compound & symmetry & system & functional & remark & highest phonon wavenumber at q = 0 (without LO–TO splitting) [cm^-1] & observed \\
\hline
rhombohedral Ru2CoPtSi8 & R-3m, no. 166 & - & SevenNet-0 (machine-learned potential) & without LO-TO splitting & 354 & - \\
orthorhombic PtMn2 & Immm, no. 71 & - & PET-OMat-S (machine-learned potential) & not the ground state; without LO-TO splitting & 283 & - \\
cubic Y2RuMnO6 & Fm-3m, no. 225 & - & CHGNet 0.3.0 (machine-learned potential) & without LO-TO splitting & 769 & - \\
tetragonal In3AsSb2 & I-4m2, no. 119 & biaxial ε_∥ = +1.5%, (001) plane & PBEsol & without LO-TO splitting & 189 & - \\
antiperovskite Sc3InN & Pm-3m & -4.5% biaxial strain in the (001) plane & PBEsol & without LO-TO splitting & 616 & - \\
cubic LaLi2In & Fm-3m, no. 225 & at 2 GPa & PBE & without LO-TO splitting & 351 & - \\
hexagonal KSrCO3F & P-6m2, no. 187 & +1.5% strain along the [0001] axis, no transverse cell relaxation & r2SCAN & without LO-TO splitting & 1440 & - \\
rhombohedral ScGaZnO4 & R3m, no. 160 & fixed InGaZnO4 cell & PBE & without LO-TO splitting & 592 & - \\
cubic Na3CaLuSe4 & P-43m, no. 215 & - & SevenNet-l3i5 (machine-learned potential) & without LO-TO splitting & 244 & - \\
B20 CoSi & P213, no. 198 & +3.6% biaxial (001) strain at constant perpendicular cell length & GFN1-xTB (tight binding) & without LO-TO splitting & 357 & unstrained CoSi (P213): highest zone-centre phonon = 420 cm⁻¹ (single crystal, infrared reflectivity) \\
B2 RuTa & Pm-3m & - & PW91 & without LO-TO splitting & 131 & - \\
Pt3RhAl4 & R3 & - & PET-OMat-S (machine-learned potential) & without LO-TO splitting & 344 & - \\
monoclinic TiSiN2O & Cc, no. 9 & - & PBEsol & without LO-TO splitting & 949 & - \\
orthorhombic HfZr2TiSe8 & Pmm2, no. 25 & - & MACE-MPA-0 (machine-learned potential) & without LO-TO splitting & 197 & - \\
WSSe & - & sheet, biaxial in-plane strain ε = +2.4% & GFN1-xTB (tight binding) & without LO-TO splitting & 410 & - \\
Sb5Sn & R32 & - & LDA & without LO-TO splitting & 104 & - \\